- WMoS2Se2 (P3m1), Cl substituting for S (next to 3 Mo), under -1.5% of biaxial strain in the (0001) plane, 1 in 8: r2SCAN0 computed width of the largest electronic gap close to EF 0.599 eV, computed HOMO-LUMO gap 0.000 eV, total magnetic moment per cell 1 μ_B, largest atomic spin magnetic moment 0.373 μ_B [measured: WMoS2Se2 (alloy, P63/mmc): optical gap 1.74 eV (nanostructure, UV-Vis absorbance)]
- TaTi4C5 (R-3m), N substituting for C (site 2 of 3), 20% N: GGA-PBEsol unit-cell parameter a 3.055 Å, lattice parameter c 37.29 Å, mean distance between the dopant and its 6 nearest neighbours 2.185 Å, relative variation of the volume per atom -0.911 %
- ordered Sn0.125Ge0.75Si0.125 (P3m1, No. 156), boron-on-silicon substitution (B_{Si}), 1-in-4 replacement: GGA-PBEsol (remark: doubtful) DOS within ~0.4 eV of EF 0.092 states/eV per atom
- BaCdAlSi2 (P3m1, No. 156), neutral cadmium vacancy defect (v_{Cd}), 30-atom supercell, elemental reference states: AM05 (remark: doubtful: it includes the strain energy of another functional's geometry) E_f 0.4 eV
- Cs2CuNbSe4 (100) (Fddd, No. 70), 5.7 Å slab: HSE06 computed band gap 1.2 eV
- NiAl2 (Immm), (001) surface, 8.0 Å film: GGA-PBEsol (remark: doubtful: it includes the strain energy of another functional's geometry) E_surf 1.8 J/m^2
- MgCdZn3Se5 (11-20) (R3m, No. 160), 8.2 Å slab: GGA-PBEsol E_surf 0.4 J/m^2
- C54 TiSi2 (Fddd, No. 70), tungsten-on-titanium substitution (W_{Ti}), 1-in-12 replacement: MACE-MPA-0 (machine-learned potential) substitutional energy 0.5 eV
- LaZr3Si4 (Pm, No. 6), niobium-on-zirconium substitution (Nb_{Zr}) (site 2 of 3), ε_biaxial = -0.75%, strain plane (001) in the ordered-cell basis, Nb doping level 8.33%: GGA-PBE DOS within ~0.4 eV of EF 0.451 states/eV per atom
- ordered Cd0.2Hg0.8Te (F222, No. 22), silver-on-mercury substitution (Ag_{Hg}) (site 1 of 2), 1-in-12 replacement: r²SCAN unit-cell parameter a 6.528 Å, lattice parameter b 6.580 Å, lattice parameter c 32.66 Å, mean distance between the dopant and its 4 nearest neighbours 2.771 Å, relative variation of the volume per atom -1.099 %
- ordered ZnSe0.5Te0.5 (Pm, No. 6), neutral tellurium vacancy defect (v_{Te}) (site 1 of 3), 24-atom supercell, elemental reference states: LDA (remark: doubtful: it includes the strain energy of another functional's geometry) E_f 3.6 eV
- TeSe (C2), neutral O interstitial, 36-atom cell: r²SCAN computed width of the largest electronic gap close to EF 0.594 eV, computed HOMO-LUMO gap 0.594 eV [measured: undoped Se0.5Te0.5 (alloy, P3121): optical gap 0.75 eV (approximate, nominal composition, optical absorption)]
- δ-WN (P-6m2), (11-20) surface, 7.1 Å film: GGA-PBEsol vacuum work function 4.6 eV [measured: WN (phase not stated): work function 5 eV (capacitor top electrode material)]
- Hf4Zr2Ni3Pt3Ge6 (Pmm2): GGA-PBEsol formation energy from the elements -0.9 eV atom⁻¹
- HfWO4 (Cmmm, No. 65): r²SCAN DOS within ~0.4 eV of EF 0.626 states/eV per atom
- C15 CaAl2 (Fd-3m), neutral N interstitial, 24-atom cell: r²SCAN DOS within ~0.4 eV of EF 0.413 states/eV per atom
- Ni2AlBi (100) (Pmn2_1, No. 31), 5.9 Å slab: LDA average nearest-neighbor distance 2.412 Å, slab thickness d between the centres of the outermost atoms 4.585 Å, minimum nearest-neighbour distance 2.300 Å
- BaSrHgAs2 (11-20) (P3m1, No. 156), 6.9 Å slab: GGA-PBE (remark: doubtful: it includes the strain energy of another functional's geometry) E_surf 0.3 J/m^2
- ordered Ge0.1Si0.9 (I-4, No. 82), phosphorus-on-silicon substitution (P_{Si}) (site 1 of 3), 1-in-27 replacement: GGA-PBEsol substitutional energy 0.1 eV
- ordered Mg0.5Cd0.5S, (11-20) thin film, film thickness ~8 Å, {110}-oriented with respect to the parent cubic axes: r²SCAN ionization energy 6.6 eV
- EuO, (110) thin film, ca. 9 Å thick, outermost europium exchanged for gadolinium: GGA-PBEsol average nearest-neighbor distance 2.368 Å, thickness excluding van der Waals radii 6.957 Å, substituent–host nearest-neighbor distance in the film 2.368 Å
- TiTa2N3 (001) (I4/mmm, No. 139), 13.0 Å slab: GGA-PBEsol E_surf 1.3 J/m^2
- rutile TiO2 (P4_2/mnm, No. 136), nitrogen-on-oxygen substitution (N_{O}), -1.2% (001) epitaxial strain, dopant fraction 1/16: GGA-PBEsol computed width of the largest electronic gap close to EF 1.258 eV, computed HOMO-LUMO gap 0.326 eV [measured: undoped TiO2 (rutile, P42/mnm): band gap 3.0 eV (direct)]
- SbOBr3 (C2/m, No. 12), neutral antimony self-interstitial (Sb_{i}), cell size N_atoms = 30: rev-vdW-DF2 (remark: doubtful: the average over energy may be far from the value at the Fermi level itself, and can even change the other way) DOS within ~0.4 eV of EF 0.313 states/eV per atom
- SnO2 (0001) (P3_221, No. 154), 10.4 Å slab: LAK (remark: doubtful: it includes the strain energy of another functional's geometry) E_surf 0.9 J/m^2
- KO3Cl phase II (R3m, No. 160): r2SCAN+D3(BJ)-ATM electron band mass 1.05 m0
- Sc2Ge2S5 (P-3m1, No. 164), atomically thin sheet, thickness 1 layer: LDA formation energy from the elements -1.3 eV atom⁻¹
- B2AsSb (R3m, No. 160): HSE06@PBE computed smallest valence-to-conduction band gap at the same k-point 1.985 eV
- TaN (P-62m), (10-10) surface, 12.0 Å film: GGA-PBEsol vacuum work function 4.4 eV [measured: TaN (phase not stated): work function 4.3 eV (film, approximate, gate metal)]
- Li8P2BrCl (P2/m, No. 10), neutral phosphorus vacancy defect (v_{P}) (site 2 of 2), cell size N_atoms = 24: r2SCAN+D3(BJ) total magnetic moment per cell 1 μ_B, largest atomic spin magnetic moment 0.033 μ_B
- Al2MnCu (110) (P4/mmm, No. 123), 7.9 Å slab: GGA-PBEsol E_surf 1.7 J/m^2
- AgCuAs2Te2 (Pmn2_1, No. 31): GGA-PBE unit-cell parameter a 4.362 Å, lattice parameter b 12.79 Å, lattice parameter c 5.946 Å